{"compound": "triclinic CuNbO3F", "space_group": "P-1", "method": "r2SCAN+U", "volume per atom [Å3/atom]": 11.6, "experimental value": "volume 12.44 Å³/atom (diffraction)"}
{"compound": "orthorhombic Hf3AlO", "space_group": "Cmcm", "method": "DFT-r2SCAN", "volume per atom [Å3/atom]": 16.4}